DFT results

Q: What does rigid-ion Morse (force field) give for t-ZrO2 (remark: doubtful; without LO-TO splitting)?
A: The highest Γ-point phonon frequency is 914 cm⁻¹.
In the lab, it shows a highest zone-centre phonon of 648 cm⁻¹ (tetragonal, powder, Raman spectroscopy).

Q: What does PET-MAD-S 1.6 (machine-learned potential) give for Zr4WSi5 in No. 166 (remark: without LO-TO splitting)?
A: The highest Γ-point phonon frequency is 383 cm⁻¹.

Task: estimate the DFT-PBEsol result for PdS in No. 194 (remark: without LO-TO splitting).
Answer: highest Γ-point phonon frequency 222 cm⁻¹
When PdS (tetragonal PdS, P42/m) is measured, the highest zone-centre phonon is 400.1 cm⁻¹ (ceramic, 10 K, Raman scattering).

Q: What does EAM (force field) give for Fe7Co4Ni3 in No. 6 (remark: without LO-TO splitting)?
A: The highest Γ-point phonon frequency is 297 cm⁻¹.

Task: estimate the PBE+D3(BJ) result for Cs3HI2 in No. 123 (remark: without LO-TO splitting).
Answer: highest Γ-point phonon frequency 516 cm⁻¹

Q: What does PET-MAD-S 1.6 (machine-learned potential) give for PbSi4C5 in No. 82 (remark: without LO-TO splitting)?
A: The highest Γ-point phonon frequency is 811 cm⁻¹.

Task: estimate the DFT (LDA) result for ordered Mg0.5Zn0.5O in No. 115 (-1.2% equibiaxial strain in (100)) (remark: doubtful; without LO-TO splitting).
Answer: highest Γ-point phonon frequency 571 cm⁻¹

Task: estimate the DFT-PBE result for CuAlTe2 in No. 156 (-1% equibiaxial strain in (0001)) (remark: without LO-TO splitting).
Answer: highest Γ-point phonon frequency 359 cm⁻¹

Task: estimate the PET-OMAD-S (machine-learned potential) result for ordered In0.5Ga1.5O3 in No. 146 (ε_[0001] = +2.4%, uniaxial) (remark: without LO-TO splitting).
Answer: highest Γ-point phonon frequency 633 cm⁻¹

Q: What does MACE-MPA-0 (machine-learned potential) give for GaAl2AsSb2 in No. 44 (remark: without LO-TO splitting)?
A: The highest Γ-point phonon frequency is 316 cm⁻¹.

Q: What does DFT (LDA) give for InAl2BP4 in No. 160 (fixed InAl2BAs4 cell) (remark: without LO-TO splitting)?
A: The highest Γ-point phonon frequency is 665 cm⁻¹.

Q: What does PET-OMAD-S (machine-learned potential) give for Hg5ZnS5Se in No. 3 (remark: without LO-TO splitting)?
A: The highest Γ-point phonon frequency is 284 cm⁻¹.

Task: estimate the DFT (r2SCAN) result for a two-dimensional crystal of TaTeSe (remark: without LO-TO splitting).
Answer: highest Γ-point phonon frequency 232 cm⁻¹

Task: estimate the DFT-PBE result for ordered Si0.5Ge0.5 in No. 225 (remark: without LO-TO splitting).
Answer: highest Γ-point phonon frequency 192 cm⁻¹
In experiments on Si0.5Ge0.5 (diamond-type random alloy, Fd-3m), the highest zone-centre phonon is 490 cm⁻¹ (film, 300 K, Raman scattering).

Q: What does DFT-PBEsol give for ordered AlAs0.5Sb0.5 in No. 156 (-1% equibiaxial strain in (0001)) (remark: without LO-TO splitting)?
A: The highest Γ-point phonon frequency is 359 cm⁻¹.

Q: What does revPBE give for Al2NP in No. 160 (+1.5% equibiaxial strain in (0001)) (remark: without LO-TO splitting)?
A: The highest Γ-point phonon frequency is 621 cm⁻¹.

Q: What does DFT-PBE give for Al3PNSb in No. 156 (remark: without LO-TO splitting)?
A: The highest Γ-point phonon frequency is 677 cm⁻¹.

Q: What does WC give for wurtzite BP (remark: without LO-TO splitting)?
A: The highest Γ-point phonon frequency is 806 cm⁻¹.
Experiment gives BP (zinc blende, F-43m) a highest zone-centre phonon of 794 cm⁻¹ (300 K, Raman scattering).

Q: What does DFT-PBEsol give for RuIrGeSi in No. 99 (-1% equibiaxial strain in (001)) (remark: without LO-TO splitting)?
A: The highest Γ-point phonon frequency is 400 cm⁻¹.

Task: estimate the r²SCAN+rVV10 result for alpha-MoTe2 (at 1 GPa) (remark: without LO-TO splitting).
Answer: highest Γ-point phonon frequency 295 cm⁻¹
As measured, MoTe2 (P63/mmc) at ambient pressure has a highest zone-centre phonon of 290 cm⁻¹ (micro-Raman).

Q: What does DFT-PBEsol give for CaCdGeP2 in No. 186 (ε_[11-20] = +1%, uniaxial) (remark: without LO-TO splitting)?
A: The highest Γ-point phonon frequency is 304 cm⁻¹.

Task: estimate the DFT-PBE result for LuSc3Ga2Al2O12 in R3 (remark: without LO-TO splitting).
Answer: highest Γ-point phonon frequency 682 cm⁻¹

Task: estimate the DFT-PBE result for rock salt CaS (ε = +2% along [001], all other strain components zero) (remark: without LO-TO splitting).
Answer: highest Γ-point phonon frequency 217 cm⁻¹
As measured, unstrained CaS (Fm-3m) has a highest zone-centre phonon of 229 cm⁻¹ (single crystal, infrared reflection).

Task: estimate the PET-OMat-S (machine-learned potential) result for MoNb in No. 123 (remark: without LO-TO splitting).
Answer: highest Γ-point phonon frequency 247 cm⁻¹

Task: estimate the vdW-DF-C09 result for SnReS4 in No. 187 (remark: without LO-TO splitting).
Answer: highest Γ-point phonon frequency 394 cm⁻¹

Q: What does DFT-PBEsol give for RbLi4La in No. 191 (remark: without LO-TO splitting)?
A: The highest Γ-point phonon frequency is 309 cm⁻¹.

Q: What does DFT-PBE give for KTaO3 in Pm-3m (+2.4% biaxial strain in the (111) plane) (remark: without LO-TO splitting)?
A: The highest Γ-point phonon frequency is 488 cm⁻¹.
Measurements on unstrained KTaO3 (cubic perovskite, Pm-3m) find a highest zone-centre phonon of 838 cm⁻¹ (232 K, infrared reflectance).

Task: estimate the DFT-PBEsol result for BaHg2As2 in No. 139 (remark: without LO-TO splitting).
Answer: highest Γ-point phonon frequency 117 cm⁻¹

Q: What does DFT (LDA) give for a sheet of VS2 (remark: without LO-TO splitting)?
A: The highest Γ-point phonon frequency is 464 cm⁻¹.

Q: What does PET-OMat-S (machine-learned potential) give for Si3CSn2 in No. 156 (remark: without LO-TO splitting)?
A: The highest Γ-point phonon frequency is 681 cm⁻¹.

Task: estimate the MACE-MPA-0 (machine-learned potential) result for LaB6 in No. 221 (at 4 GPa) (remark: without LO-TO splitting).
Answer: highest Γ-point phonon frequency 1279 cm⁻¹
Measurements on LaB6 (Pm-3m) at ambient pressure find a highest zone-centre phonon of 1234 cm⁻¹ (powder, Raman scattering).

Task: estimate the DFT-PBEsol result for a two-dimensional crystal of BiSbTe3 (+3% equibiaxial in-plane strain) (remark: without LO-TO splitting).
Answer: highest Γ-point phonon frequency 157 cm⁻¹